TaWS4 (P-3m1), +2.4% biaxial strain in the (0001) plane by LDA (remark: doubtful) -> N(E) within ~0.4 eV of E_F 0.329 states/eV per atom
CuYRbN₂ (P-4m2) by LDA -> mass density 4.469 g cm⁻³, mean distance to the closest neighbouring atom 2.343 Å, a-axis lattice constant 3.997 Å, lattice parameter c 6.186 Å, ⟨d_NN⟩ (Y site, 4-fold coordination) 2.182 Å
PbAuLiN₂ (P-4m2) by PBE -> cell volume per atom 15.7 Å3/atom
Pb₃C₂Ge (I-4m2) by PBE (remark: doubtful) -> N(E) within ~0.2 eV of E_F 0.423 states/eV per atom
CuLi₂S₂ (I-4) by vdW-DF2 -> cell volume per atom 18.4 Å3/atom
SnZrS₄ (P2/m), [001] axis strained by +2%, remaining dimensions unchanged by PBE+D3(BJ) -> strain energy 2.777 meV/atom, uniaxial normal stress (compression negative) 2.054 GPa
Pb₈SSe₄Te₃ (Pm) by r²SCAN+rVV10 -> calculated E_g 0.56 eV
pyrochlore Sn₂Bi₂O₇ (Fd-3m), -1% [001] uniaxial strain by MACE-MPA-0 (machine-learned potential) -> strain energy 0.881 meV/atom, uniaxial normal stress (compression negative) -2.020 GPa
In₂PAs (P-4m2), under biaxial strain of -1.2% in the (001) plane by PBEsol (remark: without LO-TO splitting) -> ω_max(Γ) 299 cm⁻¹
BaSi (Cmcm), under 1.5 GPa pressure by PBE -> N(E) within ~0.2 eV of E_F 0.313 states/eV per atom
Cr₂CuS₄ (Fd-3m) by r2SCAN -> calculated E_g 0.00 eV; vs experiment: band gap = 0 eV (spinel, metallic, no gap)
GaIn₃P₄ (P-43m), in the unit cell of In₃GaAs₄ by B3LYP -> calculated lowest direct bandgap 0.952 eV; vs experiment: In0.75Ga0.25P (P63mc): band gap = 1.6 eV (nanostructure, 10 K, photoluminescence assigned to band-to-band emission)